{"formula": "wurtz-stannite Ag₂CdSiS₄", "case": "shear strain of +2.4% between the [010] and [100] directions", "xc": "HSE06", "computed direct band gap [eV]": 2.208, "ΔE vs. the undeformed cell [meV per atom]": 0.651, "τ [GPa]": 0.383, "measured": "unstrained Ag2CdSiS4 (Pmn21): band gap = 2.56 eV (powder, diffuse reflectance)"}
{"formula": "CuAlSnSe₄", "sg": "I-4, #82", "case": "biaxial ε∥ = -2%, (001) plane", "xc": "LDA", "softest optical mode frequency at q = 0 (negative if unstable) [1/cm]": 67.09}
{"formula": "TiSn₃S₆Se₂", "sg": "C2/m, #12", "xc": "PBEsol", "cell volume per atom [A^3/atom]": 23.0}
{"formula": "CuInSiS4", "sg": "I-4", "xc": "MACE-MPA-0 (machine-learned potential)", "remark": "without LO-TO splitting", "ω_max(Γ) [1/cm]": 493}
{"formula": "Zr₃N₂O₃", "sg": "Cmcm, #63", "xc": "PET-OMAD-S (machine-learned potential)", "lattice thermal conductivity at 300 K, averaged over x, y and z [W/m-K]": 13.54, "isotropic average of the lattice thermal conductivity tensor at 300 K in the absence of isotopic disorder [W/m-K]": 13.68}
{"formula": "Lu2AsBi", "sg": "R-3m", "case": "-1.2% biaxial strain in the (0001) plane", "xc": "OFR2", "mean density of states in a window of roughly ±0.2 eV centred on EF [states/eV per atom]": 0.171, "mean carrier speed at the Fermi energy [10⁵ m/s]": 6.940, "ΔE vs. the undeformed cell [meV per atom]": 1.985, "avg. in-plane stress (+ = tension) [GPa]": -1.552}
{"formula": "MgCdSnS₃", "sg": "P3m1, #156", "case": "biaxial ε∥ = -0.5%, (11-20) plane", "xc": "HSE06", "softest optical mode frequency at q = 0 (negative if unstable) [1/cm]": 55.67}
{"formula": "GaAlAsSb", "sg": "P3m1, #156", "case": "under 4 GPa", "xc": "TPSSh", "computed direct band gap [eV]": 1.093}
{"formula": "L12 Pt₃Ag", "sg": "Pm-3m, #221", "case": "+1.6% axial strain in the [001] direction", "xc": "PBEsol", "mean density of states in a window of roughly ±0.2 eV centred on EF [states/eV per atom]": 0.916, "mean carrier speed at the Fermi energy [10⁵ m/s]": 4.289, "ΔE vs. the undeformed cell [meV per atom]": 1.442, "uniaxial stress (tension positive) [GPa]": 2.014}
{"formula": "Ir₂CoNi", "sg": "C2/m, #12", "case": "+1.5% axial strain in the [100] direction", "xc": "PBEsol", "softest optical mode frequency at q = 0 (negative if unstable) [1/cm]": 102.2}
{"formula": "TiSi2C3", "sg": "P3m1", "xc": "r2SCAN", "length of lattice vector a [angstrom]": 3.152, "cell parameter along the c axis [angstrom]": 15.66, "calculated density [g/cm³]": 3.451, "mean nearest-neighbour distance [angstrom]": 1.916}
{"formula": "Cd₂PbSe₂S₂", "sg": "Fmm2, #42", "xc": "PET-OMAD-S (machine-learned potential)", "remark": "without LO-TO splitting", "ω_max(Γ) [1/cm]": 283}
{"formula": "Ta₂NbRu₂Cu", "sg": "P4mm, #99", "xc": "BEEF-vdW", "mean density of states in a window of roughly ±0.2 eV centred on EF [states/eV per atom]": 0.798}
{"formula": "HfSe3", "sg": "P21/m", "case": "+1.5% shear strain between [100] and [010]", "xc": "r2SCAN+D3(BJ)", "softest optical mode frequency at q = 0 (negative if unstable) [1/cm]": 49.40}
{"formula": "NbRh3", "sg": "Pm-3m", "xc": "PET-OMat-S (machine-learned potential)", "remark": "without LO-TO splitting", "ω_max(Γ) [1/cm]": 206}
{"formula": "Ba4P2FBr", "sg": "P2/m", "xc": "PBEsol", "G_VRH [GPa]": 13.82, "Young's modulus (Voigt–Reuss–Hill average) [GPa]": 35.81, "ν (Hill average)": 0.296, "longitudinal sound velocity vl (polycrystalline) [km s⁻¹]": 3.252, "aggregate shear-wave velocity VS [km s⁻¹]": 1.751}
{"formula": "In₂SSe₂", "sg": "I4₁md, #109", "xc": "r2SCAN+rVV10", "harmonic average of the effective mass of holes over crystal directions [m_0]": 0.474}
{"formula": "NbW₄TiC₆", "sg": "P-6m2, #187", "xc": "PBEsol", "bulk modulus B0 [GPa]": 349}
{"formula": "BaCuAl₂", "sg": "R-3m, #166", "xc": "r2SCAN-L", "cell volume per atom [A^3/atom]": 24.6}
{"formula": "Mg₅InAl", "sg": "P4/mmm, #123", "xc": "LDA", "remark": "doubtful: it includes the strain energy of another functional's geometry", "formation enthalpy [eV/atom]": 0.03}
{"formula": "Ga₄AlBN₆", "sg": "R3, #146", "case": "under 2 GPa", "xc": "PBEsol", "remark": "without LO-TO splitting", "ω_max(Γ) [1/cm]": 791}
{"formula": "BaCu", "sg": "R-3m, #166", "xc": "rev-vdW-DF2", "formation enthalpy [eV/atom]": -0.10}
{"formula": "Mg₂NiPd", "sg": "Fm-3m, #225", "xc": "HSE06", "remark": "doubtful: a missing or small moment may come from starting with too little spin, or none", "C11 [GPa]": 80.72, "C12 [GPa]": 101.3, "C44 [GPa]": 61.90}
{"formula": "In₃BSbPAs₂", "sg": "Cm, #8", "xc": "PBEsol", "formation enthalpy [eV/atom]": 0.10}
{"formula": "gray tin (Sn)", "case": "biaxial ε∥ = -1%, (111) plane", "xc": "optB88-vdW", "cell volume per atom [A^3/atom]": 36.1, "measured": "unstrained Sn (Fd-3m): volume = 34.19 Å³/atom (diffraction)"}
{"formula": "Fe2NiB2", "sg": "P2/m", "xc": "PBEsol+SOC", "total magnetic moment per atom [μ_B/atom]": 0.63}
{"formula": "Cr₃Co", "sg": "Pmmm, #47", "xc": "r2SCAN", "formation enthalpy [eV/atom]": 0.51}
{"formula": "Mg2Sc2MoWO8", "sg": "C2/m", "case": "+1.5% uniaxial strain along [010]", "xc": "PBEsol", "remark": "not the ground state", "softest optical mode frequency at q = 0 (negative if unstable) [1/cm]": -352.9}
{"formula": "TiW5Al2C4", "sg": "P3m1", "xc": "PET-OMAD-S (machine-learned potential)", "bulk modulus B0 [GPa]": 219}
{"formula": "beta-Al2TiO5", "sg": "Cmcm", "case": "+1% uniaxial strain along [001]", "xc": "r2SCAN", "softest optical mode frequency at q = 0 (negative if unstable) [1/cm]": 154.1, "relative permittivity εr (electronic contribution, averaged over directions)": 3.852, "static refractive index n(0) averaged over directions": 1.963, "measured": "unstrained Al2TiO5 (Cmcm): refractive index = 2.06 (at 589 nm, greatest principal value)"}
{"formula": "AgTlSe₂", "sg": "C2/m, #12", "xc": "HSE06", "remark": "doubtful: this method may have relaxed the cell to another structure than the given one", "cell volume per atom [A^3/atom]": 23.9, "measured": "AgTlSe2 (P-31m): volume = 28.01 Å³/atom (diffraction)"}
{"formula": "MgRuPdIn", "sg": "F-43m, #216", "xc": "r2SCAN+D3(BJ)", "mean density of states in a window of roughly ±0.2 eV centred on EF [states/eV per atom]": 0.387, "mean carrier speed at the Fermi energy [10⁵ m/s]": 6.070}